First-principles data

| Crystal | Symmetry | System | Theory | Remark | Result | expt. |
|---|---|---|---|---|---|---|
| MgPbS2 | Pmmn | +2% uniaxial strain along [100], other dimensions held | HSE06@PBE | - | calculated band-gap energy 1.76 eV | - |
| AuCuIn | P63/mmc | - | SevenNet-0 (machine-learned potential) | without LO-TO splitting | highest optical phonon frequency at Γ 140 1/cm | - |
| zinc-blende gallium antimonide | F-43m | +1% biaxial strain in the (001) plane | SevenNet-0 (machine-learned potential) | - | E_strained − E_unstrained 1.001 meV per atom; average in-plane stress (tensile positive) 0.530 GPa | - |
| KLiSe | P4/nmm | +0.8% uniaxial strain along [100] | PET-OMat-S (machine-learned potential) | - | E_strained − E_unstrained 0.190 meV per atom; σ (uniaxial, tension positive) 0.313 GPa | - |
| VPdNi | Imm2 | - | PET-OMat-S (machine-learned potential) | - | softest optical mode frequency at q = 0 (negative if unstable) 149.6 1/cm | - |
| rutile SnO2 | P42/mnm | -1% biaxial strain in the (001) plane | DFT (PBE) | - | E_strained − E_unstrained 2.350 meV per atom; average in-plane stress (tensile positive) -2.723 GPa | - |
| PbGeO2 | P4/nmm | - | DFT (LDA) | - | calculated band-gap energy 1.20 eV | - |
| HfVSe4 | - | two-dimensional structure, +2% biaxial strain in its plane | DFT (PBEsol) | - | vacuum work function 5.47 eV | - |
| AlCu2InO4 | P-3m1 | -2.4% biaxial strain in the (0001) plane, other dimensions held | DFT (PBEsol) | - | softest optical mode frequency at q = 0 (negative if unstable) 42.08 1/cm | - |
| Ga2BP3 | Cc | - | DFT (PBE) | - | volume per atom 17.4 Å³/atom | - |
| BiSbTe4 | Pmn21 | - | PBE+D3(BJ) | - | enthalpy of formation -0.05 eV/atom | - |
| W2CuAl5 | P4/mmm | +1.6% biaxial strain in the (110) plane, other dimensions held | SCAN | - | calculated band-gap energy 0.00 eV | - |
| Zr3HfO8 | Pmm2 | +0.75% uniaxial strain along [100] | DFT (PBEsol) | - | E_strained − E_unstrained 0.415 meV per atom; σ (uniaxial, tension positive) 1.772 GPa | - |
| PbZnSe2 | P-6m2 | - | DFT (LDA) | doubtful: it includes the strain energy of another functional's geometry | enthalpy of formation -0.32 eV/atom | - |
| Pb6ZnTe7 | R-3m | - | DFT (PBE) | doubtful: it includes the strain energy of another functional's geometry | enthalpy of formation -0.34 eV/atom | - |
| MnFeP2 | Pmn21 | +6.75% shear strain between [001] and [100] | DFT (PBEsol) | - | nearest-neighbor distance averaged over all atoms 2.220 Å; minimum first-shell distance around Mn 2.222 Å; maximum first-shell bond length around manganese 2.330 Å | - |
| hexagonal molybdenum ditelluride | - | +2.4% uniaxial strain along [1-100] | vdW-DF-cx | doubtful | electron effective mass 0.52 m_0 | - |
| H2CdO2 | - | two-dimensional structure, +2% biaxial strain in its plane | DFT (PBEsol) | - | E_strained − E_unstrained 2.957 meV per atom; average in-plane stress (tensile positive) 1.301 N/m | - |
| BiSb5Se9 | - | two-dimensional structure, +2.4% uniaxial strain in its plane, at right angles to a shortest lattice vector, other dimensions held | DFT (PBEsol) | - | ionisation energy 5.49 eV | - |
| YGaN2 | P3m1 | - | rSCAN | doubtful | directionally averaged hole effective mass (harmonic mean) 1.624 m_0 | - |
| InGaO3 | R-3 | +2.25% shear strain between [1-100] and [11-20] | DFT (PBE) | - | E_strained − E_unstrained 1.399 meV per atom; shear stress τ 1.702 GPa | - |
| lithium phosphate | Pnma | - | PBE+D3(BJ) | - | calculated Eg^dir 5.864 eV | optical gap = 8.16 eV (single crystal, 293 K, optical absorption edge at K = 100 cm-1) |
| ordered NbSeS0.5Te0.5 | - | two-dimensional structure, +1% uniaxial strain in its plane, at right angles to a shortest lattice vector | DFT (PBEsol) | - | lattice parameter a 3.413 Å; lattice parameter b 6.044 Å; nearest-neighbor distance averaged over all atoms 2.545 Å; out-of-plane distance between the outermost atoms 3.469 Å; minimum first-shell distance around Nb 2.431 Å; maximum first-shell bond length around niobium 2.811 Å | - |
| Al2NP | P3m1 | - | DFT (PBEsol) | - | enthalpy of formation -0.71 eV/atom | - |